Calculated properties

Zr5N2 (space group C2/c), (510) surface; DFT-r2SCAN; workfunction: 3.85 eV
Mg₂HgTe₃ (space group Imm2), temperature: 300, mass of: Hg, mass: 24.3; Boltzmann equation in r2SCAN+rVV10, with Hg's mass set to 24.3; orientation-averaged phonon thermal conductivity at 300 K from the Boltzmann transport equation using r²SCAN and a modified mass for one element: 4.05 W/m-K; largest eigenvalue of κ_lat (r2SCAN, phonon BTE, T = 300 K, one element's mass altered): 4.52 W/m-K; κ_lat along the lowest-conductivity axis (T = 300 K, BTE, r²SCAN, mass of one atomic species changed): 3.66 W/m-K; κL,max/κL,min at 300 K (r²SCAN, BTE, mass of one element modified): 1.24; isotopically pure average lattice thermal conductivity at 300 K (r2SCAN, BTE, one element's mass changed): 4.12 W/m-K; mean fractional linewidth ⟨Γ/ω⟩ at T = 300 K from the phonon BTE (r2SCAN, one element assigned a different mass): 3.10 %
MgZr₂N₃ (space group Immm); DFT-r2SCAN; minimum plasma energy over polarizations: 4.22 eV; second-largest principal plasma energy ħω_p as a fraction of the largest: 0.88; flat-surface absorptance averaged over the solar spectrum: 49 %; luminous transmittance in daylight (10 nm film): 73 %; Q_LSP (−ε′/ε″) at 633 nm: 0.00; reflectance at 633 nm: 38 %
Bi₂TiO₅ (space group Cmc2₁); Boltzmann equation in the hybrid HSE06; relative coherence contribution to the lattice thermal conductivity at 300 K (BTE, HSE06): 34.00 %; κph anisotropy ratio (max/min, 300 K, HSE06-BTE): 1.63; κL along the lowest-κ direction at 300 K (HSE06, BTE): 1.16 W/m-K; HSE06-BTE average phonon linewidth normalized by frequency at 300 K: 6.00 %; average lattice thermal conductivity at 300 K (HSE06): 1.47 W/m-K
Sc₃N₂S (space group P6₃/mmc); r2SCAN+rVV10; atomic volume: 13.2 Å3/atom
SrZn2O3 (space group Immm); DFT-HSE06; formation energy: -1.90 eV per atom
orthorhombic Ni₃Sn₂ (302), no spin; DFT-r2SCAN; workfunction: 4.69 eV
CuMgInTe₃ (space group Cm); strained cells' levels (r2SCAN, without spin-orbit coupling); deformation potential E_def of the valence band: 2.2 eV
Ti₄Co₂₅ (space group I-43m); DFT-r2SCAN; total magnetic moment per atom: 1.37 Bohr magnetons per atom
SrPrCuSe₃ (space group Pnma); r2SCAN+rVV10; modulus of elasticity in shear: 28 GPa; Young's modulus E: 71 GPa
CaZn₃O₄ (space group Cm); DFT-r2SCAN; atomic volume: 13.1 Å3/atom
ZnBiSb (space group P1); r2SCAN+rVV10; formation energy: 0.11 eV per atom
TlPbCuAs₂S₅ (space group P-1); AMSET (on r2SCAN's bands); electron mobility in the photodiode: 16.1 cm²/Vs; photodiode hole mobility μh: 0.9 cm²/Vs
pyrochlore Tl₂Ru₂O₇ (110); DFT-r2SCAN; γ_surf: 0.98 J/m²
Fe₄Co₅ (space group I4/mmm); DFT-r2SCAN; largest atomic magnetic moment: 2.95 Bohr magnetons; magnetic polarization J: 2.37 T; magnitude of the spin polarization at the Fermi level: 58 %; ferromagnetic stabilization energy relative to the lowest competing magnetic order: 223 meV per magnetic atom
LaPdSbO6 (space group P312); DFT-r2SCAN; formation energy: -1.91 eV per atom
HoAu3Al7 (space group R-3c), (11-23) surface; DFT-PBEsol; γ_surf: 1.39 J/m²
tetragonal strontium bismuth niobate; DD-r2SCANH with spin-orbit coupling; calculated VBM–CBM gap: 3.35 eV [measured: SrBi2Nb2O9 (Cmc21): band gap = 3.43 eV (powder, UV-visible absorption edge)]
La₃Ni₂Si₃ (space group Cmcm); DFT-r2SCAN; modulus of elasticity in shear: 38 GPa; Young's modulus E: 99 GPa
Pd5Te6 (space group C2/m); r2SCAN+rVV10; total magnetic moment per atom: 0.00 Bohr magnetons per atom
germanium monosulfide (GeS) (space group Cmc2₁); r2SCAN+rVV10; modulus of elasticity in shear: 16 GPa; Young's modulus E: 40 GPa
HfReSi (space group P-62m); the bands' velocities (r2SCAN, with PBEsol's spin-orbit correction); Drude plasma energy at the r2SCAN level, with any correction for the spin-orbit interaction: 2.25 eV
CoPSe (space group Pbca), temperature: 600, carriers: holes, doping: 19; DFT-r2SCAN; relative contribution of polar optical phonons to hole scattering in the pure crystal at 600 K: 73 %; intrinsic hole–polar-phonon scattering rate at 600 K: 26.9 per ps; AMSET-predicted p-type electrical conductivity at a carrier density of 10¹⁹ cm⁻³ and T = 600 K: 65 S/cm; deformation potential E_def of the valence band: 1.9 eV; electronic relative permittivity εel provided to AMSET: 18.6
pyrochlore Lu₂Mn₂O₇; r2SCAN+U; atomic volume: 10.7 Å3/atom